ilmenite-type MnSnO3 (space group R-3) was studied in PBE+U, where its E_f equals -2.08 eV/atom.
Within DFT (r2SCAN), an isolated sheet of TaS2 is found to have a mean density of states in a window of roughly ±0.2 eV centred on EF of 0.528 states/eV per atom.
Within DFT (LDA), Sn2GeSi (space group P3m1) (+2% uniaxial strain along [0001]) is found to have a V/N of 27.7 Å³/atom.
Within DFT (LDA), SnSi3Ge4 (space group #8) (ε_biax = +1.6% in the (001) plane) (remark: doubtful: the gap is so narrow that the bands may be crossed or inverted) is found to have a calculated direct gap Eg,dir of 0.121 eV.
Pb3P2As4Cl4 (space group #156) (under an applied pressure of 4 GPa) was studied in rSCAN (remark: doubtful), where its mean density of states in a window of roughly ±0.4 eV centred on EF equals 0.167 states/eV per atom.
Within DFT-PBE, MoFe (space group Cmme) (+2% uniaxial strain along [100]) is found to have a mean density of states in a window of roughly ±0.2 eV centred on EF of 0.756 states/eV per atom, a spin polarization P close to the Fermi level of -3.11 % and a largest atomic spin magnetic moment of 2.232 μB.
ZrAl2CaO6 (space group #155) (under an applied pressure of 3 GPa) was studied in DFT-PBEsol, where its effective mass of electrons equals 1.80 m₀.
Within MACE-MPA-0 (machine-learned potential), delta′-NbN (space group P63/mmc) (+1% uniaxial strain along [0001]) is found to have a min. optical phonon freq. at Γ (imag. as negative) of 184.9 cm^-1.
An isolated sheet of Hf4SeS7 was studied in DFT-PBEsol, where its calculated direct gap Eg,dir equals 0.926 eV.
Within DFT-PBEsol, Rh2YGe2 (space group #139) is found to have a mean density of states in a window of roughly ±0.2 eV centred on EF of 0.472 states/eV per atom, an unscreened plasma energy averaged over polarisation directions of 4.100 eV, an intraband plasma frequency ωp (E ∥ ab) of 3.384 eV, a c-axis Drude plasma frequency of 5.246 eV, a directionally averaged resistivity–mean free path product of 15.94 10⁻¹⁶ Ω m² and a resistivity–mean free path product in the basal plane of 20.83 10⁻¹⁶ Ω m².
Within DFT-PBE, AgNi2Co2 (space group #166) (remark: doubtful: it includes the strain energy of another functional's geometry) is found to have an E_f of 0.24 eV/atom.
Within DFT (r2SCAN), β-K2CO3 (space group #15) (+1.5% axial strain in the [010] direction) is found to have a unit cell dimension a of 5.573 Å, a lattice constant b of 10.20 Å, a lattice parameter c of 6.698 Å, a mass density of 2.457 g/cm^3, a mean NN distance of 1.773 Å and a shortest O–neighbor distance in the first coordination shell of 1.297 Å. Experiment gives unstrained K2CO3 (P21/c) a density of 2.4 g/cm³.
ScYO3 (space group #194) (ε_biax = +1.5% in the (0001) plane) was studied in DFT-PBE (remark: doubtful), where its harmonic mean of the directional hole effective masses equals 1.402 m₀.
Within PET-OMat-S (machine-learned potential), Ni2Pd (space group #164) (+2% axial strain in the [0001] direction) is found to have an E_strain of 4.055 meV per atom and a uniaxial stress σ (positive in tension) of 5.137 GPa.
GaVGe2 (space group P3m1) was studied in PET-OMat-S (machine-learned potential), where its E_f equals 0.26 eV/atom.
zinc-blende GaAs (ε_biax = +2.4% in the (110) plane) was studied in GFN1-xTB (tight binding), where its E_strain equals 9.311 meV per atom and its mean in-plane stress σ∥ (positive = tensile) equals 2.528 GPa.
Within DFT (LDA), CaZn3S4 (space group P3m1) is found to have an E_f of -1.11 eV/atom.
Within PET-OMat-S (machine-learned potential), IrMo2HfO8 (space group #12) is found to have a min. optical phonon freq. at Γ (imag. as negative) of 71.32 cm^-1.
NbZrC2 (space group #166) (at the lattice parameters of VNbC2) was studied in RPBE, where its mean density of states in a window of roughly ±0.2 eV centred on EF equals 0.269 states/eV per atom and its mean Fermi velocity ⟨vF⟩ equals 6.897 10⁵ m/s.
Within DFT (LDA), Cu2O (space group #224) is found to have a calculated direct gap Eg,dir of 0.585 eV. Measurements on it find a band gap of 2.17 eV (0 K).
Within PET-MAD-S 1.6 (machine-learned potential), W3TaTi4C4 (space group #8) is found to have a bulk modulus B0 of 225 GPa.
Within DFT-PBEsol, MnP-type FeAs (space group #62) is found to have a unit cell dimension a of 5.383 Å, a lattice constant b of 3.219 Å, a lattice parameter c of 5.961 Å, a mass density of 8.410 g/cm^3, a mean NN distance of 2.304 Å and a shortest As–neighbor distance in the first coordination shell of 2.304 Å. Measurements on it find a = 5.443, b = 3.374, c = 6.028 Å (MnP-type orthorhombic, Pnma setting, Guinier X-ray powder diffraction, on the paper's own axes) and a density of 7.83 g/cm³ (298 K).
Within SevenNet-0 (machine-learned potential), Al2CdS4 (space group #227) (at the lattice parameters of ZnAl2S4) is found to have a bulk modulus B0 of 109 GPa. In experiments on Al2CdS4 (I-4), the bulk modulus is 44.6 GPa (powder, high-pressure X-ray diffraction).
Within PET-OMAD-S (machine-learned potential), GaCaGeH (space group #156) (ε_biax = -1% in the (0001) plane) is found to have a V/N of 16.7 Å³/atom. In experiments on unstrained GaCaGeH (P3m1), the volume is 17.90 Å³/atom (diffraction).